Simulation summary

compound, symmetry, case, method, remark, V/N [Å³/atom], experimental value
Sn0.619Pt0.381Se2, P-3m1, random alloy, r²SCAN+rVV10, -, 24.8, -
Ga0.65In0.35TaO4, P2/c, random alloy, DFT (r2SCAN), -, 11.1, -
BN0.75P0.25, P21/m, random alloy, r²SCAN+rVV10, "The cell didn't keep the structure that is given, since its atoms moved up to 1.9 Å from their sites and it was strained by 19%, so its values are those of a distorted form", 12.8, -
Ta0.722Mo0.278Si2, P6222, random alloy, DFT (r2SCAN), "Its Ta was calculated without spin, though such an ion may have a moment. In our three tests the state with spin was the lower, so these values may be a wrong state's", 14.1, -
LaTe0.233Bi0.767, Fm-3m, random alloy, r²SCAN+rVV10, -, 35.7, -
rhombohedral PaSiBr, R-3m, -, r²SCAN+rVV10, -, 24.9, -
monoclinic SrTiVO5, C2/c, -, DFT (r2SCAN), -, 12.9, -
ScRu0.5Mn1.5, P63/mmc, random alloy, DFT (r2SCAN), -, 16.4, -
HfS1.487O0.513, P-3m1, random alloy, r²SCAN+rVV10, -, 21.2, -
rhombohedral CoBO3, R-3c, -, DFT (r2SCAN), -, 7.8, -
YMoC2, Pnma, -, DFT (r2SCAN), -, 13.0, -
fcc metallic silver, -, -, DFT (r2SCAN), -, 17.3, volume = 17.06 Å³/atom (diffraction)